Simulation summary

Crystal  Space group  System  Theory  Result  experimental value
Au2In3Sn  R3m  -  PBE+D3(BJ)  theoretical band gap 0.00 eV  -
tantalum pentoxide  Pbam  +2.4% (010) biaxial strain, out-of-plane dimension fixed  HSE06@PBE  theoretical minimum direct energy gap 4.780 eV  unstrained Ta2O5 (Amm2): band gap = 4.0 eV (powder, diffuse reflectance)